Computed values

| Compound | Space group | System | Theory | Remark | Theoretical VBM–CBM gap [eV] | experiment |
|---|---|---|---|---|---|---|
| alumina (Al₂O₃) | R-3 | - | GLLB-SC | - | 9.52 | Al2O3 (phase not stated): band gap = 8.7 eV (approximate value) |
| selenium disulfide (SeS₂) | C2 | - | HSE06@PBE | - | 2.14 | - |
| Cs2ZrI6 | Fm-3m | (111) surface, 6.7 Å film | PBEsol | - | 1.95 | - |
| Mg2Ge3O8 | - | (100) film, about 10 Å thick (on the ordered crystal's own axes) | LAK | - | 4.02 | - |
| (110) VMn surface | Pm-3m | t_film = 8.1 Å | PBEsol | doubtful | 0.00 | - |
| (001) rock-salt cesium chloride surface | - | t_film = 10.3 Å | r²SCAN+D3(BJ) | - | 5.40 | bulk CsCl (Pm-3m): band gap = 8.3 eV |
| (110) Cs₂SnBr₂I₄ surface | Imm2 | t_film = 6.9 Å | HSE06@PBE | - | 1.68 | Cs2SnBr2I4 (alloy, Fm-3m): optical gap = 1.4 eV (film, UV-vis-NIR absorption edge) |
| (110) RuZnB₄ surface | Pmm2 | t_film = 9.8 Å | PBE | - | 0.00 | - |